Simulation summary

compound & space group & case & method & remark & result & lab value \\
\hline
Co1 Ni1 Pt6 Si8 & #8 & (001) plane strained biaxially by +1% & GGA-PBEsol & - & density of states within about 0.4 eV of the Fermi level 0.265 states/eV per atom; energy relative to the unstrained cell 2.681 meV/atom; mean in-plane stress, positive in tension 3.018 GPa & - \\
La2 Ni1 S6 Si1 & #123 & under 15 GPa pressure & GGA-PBEsol & - & volume 16.5 Å³/atom & - \\
TaNbMo3 & Cm & +2% uniaxial strain along [010] & rev-vdW-DF2 & - & volume 16.6 Å³/atom & - \\
AgBiSbI & R3m & - & MACE-MPA-0+D3(BJ) (machine-learned potential) & without LO-TO splitting & highest zone-center phonon 127 cm-1 & - \\
Co6 Ta1 W1 & #123 & under biaxial strain of -3.6% in the (001) plane, other dimensions fixed & EAM (force field) & - & energy relative to the unstrained cell 46.17 meV/atom; mean in-plane stress, positive in tension -18.12 GPa & - \\
Mg5 S6 Zn1 & #12 & +2% [100] uniaxial strain & r²SCAN & - & electron effective mass 0.42 m_e & - \\
Ca1 La2 Ti1 & #164 & - & PET-OMAD-S (machine-learned potential) & - & volume 30.5 Å³/atom & - \\
Ga1 In1 O3 & #155 & (10$\bar{1}$0) plane strained biaxially by +3% & GGA-PBEsol & - & lattice constant c 14.33 Å; density 6.658 g/cm³; mean distance to the nearest neighbour 2.031 Å; shortest distance from O to its first shell of neighbours 1.970 Å; longest distance from O to its first shell of neighbours 2.130 Å; strain normal to the (10-10) plane -2.501 % & - \\
Li2 O6 Os1 Ta1 & #146 & (0001) plane strained biaxially by +2.4% & GGA-PBE & - & density of states within about 0.2 eV of the Fermi level 0.298 states/eV per atom; spin polarisation near the Fermi level 36.56 %; largest spin moment on one atom 1.740 μB; energy relative to the unstrained cell 7.661 meV/atom; mean in-plane stress, positive in tension 4.940 GPa & - \\
ordered CuSn$_{0.5}$Si$_{0.5}$O$_{3}$ & #146 & - & GGA-PBEsol & - & magnetic moment 0.20 μB/atom & - \\
Hf1 Mo3 N6 W2 & #164 & (11$\bar{2}$0) plane strained biaxially by +2.25% & PET-OMAD-S (machine-learned potential) & - & volume 10.4 Å³/atom & - \\
ordered Sn$_{0.25}$Ge$_{0.625}$Si$_{0.125}$ & #156 & [0001], [11$\bar{2}$0] shear strain component = +1.2% & GGA-PBEsol & - & density of states within about 0.2 eV of the Fermi level 0.120 states/eV per atom; energy relative to the unstrained cell 0.338 meV/atom; shear stress 0.364 GPa & - \\
ordered Ga$_{1.5}$Al$_{0.5}$O$_{3}$ & #8 & (001) plane strained biaxially by +0.8% & GFN1-xTB (tight binding) & - & volume 11.2 Å³/atom & - \\
HfZrSi2N4O2 & P1 & - & GGA-PBE & - & density 4.743 g/cm³; mean distance to the nearest neighbour 1.782 Å; lattice constant a 5.383 Å; lattice constant b 5.531 Å; lattice constant c 5.651 Å; mean distance from the Zr site to its 4 nearest neighbours 2.075 Å & - \\
Pd5 Zn5 Zr2 & #8 & - & r²SCAN & - & density of states within about 0.4 eV of the Fermi level 0.474 states/eV per atom & - \\
Ge1 Hf1 O4 & #65 & - & GGA-PBE & - & volume 11.4 Å³/atom & Ge1 Hf1 O4 (I41/a): volume = 10.34 Å³/atom (diffraction) \\
CdZn2Te3 & P3m1 & -1% uniaxial strain along [1-100] & HSE06@PBE & - & computed smallest direct gap 1.444 eV & - \\
Bi1 Na1 O6 Ti2 & #99 & - & LDA & - & lowest optical phonon at the zone centre (negative if imaginary) 51.51 cm⁻¹; mean electronic relative permittivity 6.131; long-wavelength refractive index (mean over directions) 2.476; birefringence (extraordinary less ordinary index) -0.088 & Bi1 Na1 O6 Ti2 (alloy, R3c): refractive index = 2.321 (film, transmission fringes) \\
ordered BiSbSe$_{1.5}$Te$_{1.5}$ & #160 & - & LDA & - & volume 29.3 Å³/atom & - \\
ordered Zn$_{0.5}$Hg$_{0.5}$Se$_{0.5}$Te$_{0.5}$ & #25 & (100) plane strained biaxially by -1% & SevenNet-0 (machine-learned potential) & - & energy relative to the unstrained cell 1.199 meV/atom; mean in-plane stress, positive in tension -0.634 GPa & - \\
InGa3N3As & P3m1 & +1.2% uniaxial strain along [0001] & GGA-PBEsol & - & volume 15.0 Å³/atom & - \\
Cu2 Ga1 O4 Sc1 & #164 & - & GGA-PBEsol & - & shear modulus (Hill average) 50.15 GPa; Young's modulus (Hill average) 135.7 GPa; elastic constant C11 215.5 GPa; elastic constant C12 80.62 GPa; elastic constant C13 108.9 GPa & - \\
TiGeO4 & Cmmm & - & vdW-DF-cx & doubtful: it includes the strain energy of another functional's geometry & formation energy -2.49 eV/atom & - \\
Al4 Ti1 W1 & #38 & - & GGA-PBE & - & density of states within about 0.2 eV of the Fermi level 0.620 states/eV per atom & - \\